DFT results

## BaCuS3Y (Cmcm)
r2SCAN+rVV10 results
mass density: 4.69 g/cm3
signed distance to the hull of all other phases (positive above): -61 meV atom⁻¹
atomisation energy per atom: 5.32 eV atom⁻¹

## AlDyO3 perovskite
the study of doping limits (r2SCAN, against HSE06's band edges) results
E_C − E_F at the n-type doping limit: 1.80 eV
VBM-referenced Fermi energy at the hole-doping limit: 0.81 eV

## LaAsO3 (P21/m), (111) surface
r²SCAN results
surface energy σ: 0.46 J m-2

## O8Sr2Zr3 (C2/m)
r²SCAN results
mass density: 4.79 g/cm3
signed distance to the hull of all other phases (positive above): 62 meV atom⁻¹
atomisation energy per atom: 6.90 eV atom⁻¹

## Cs2CuNbSe4 (Fddd)
HSE06 results
computed minimum direct band gap: 2.91 eV
bandgap calculated with spin–orbit coupling (SOC): 2.50 eV

## Al5Se8 (F-43m), (100) surface plane
RPBE results
hydrogen adsorption energy calculated with the RPBE functional: -0.311 eV

## I8Mg3Na2 (R-3m)
r2SCAN+rVV10 results
volume per atom: 35.6 Å³/atom

## GeLaS3 (P21/c), (100) surface plane
r2SCAN+rVV10 results
surface energy σ: 0.56 J m-2

## CaAl12O19 (P63/mmc), (10-13) surface
r²SCAN results
remark: may be polar
surface energy σ: 2.36 J m-2

## SSeSn (P21/c)
HSE06 results
computed E_g: 2.25 eV
measured: SSeSn (alloy, P-3m1): band gap 1.59 eV (nanostructure, diffuse reflectance)

## Ga5Rh (I4/mcm)
r²SCAN results
computed E_g: 0.00 eV

## BaO3Sn2 (C2/c)
HSE06 results
computed minimum direct band gap: 2.20 eV

## anatase-type O2Zr, neutral O vacancy defect, O-rich
r²SCAN results
formation energy: 6.73 eV

## Bi15Mg32O72Sb (P3)
r²SCAN results
magnetization M: 0.00 μB/atom

## Fe2P2Zr (I4/mmm)
r²SCAN results
volume per atom: 12.6 Å³/atom

## AgCdInS3 (Cm), (010) surface plane
HSE06, as a correction to r2SCAN+rVV10 results
ionization energy of the lowest-energy surface (HSE06): 6.07 eV
EA (HSE06): 4.75 eV